Compound; Space group; Method; Result; experimental value
ordered In0.5Ga0.5Se; R3m; LAK; calculated bandgap 1.3 eV; -
NaNbS2; P63/mmc; DFT (PBE); "mass density 4.149 g/cm3; mean nearest-neighbour (NN) spacing 2.587 Å; unit-cell edge length a 3.426 Å; c 14.18 Å; average of the 7 shortest interatomic distances from the S site 2.724 Å"; a = 3.366, c = 14.52 Å (diffraction)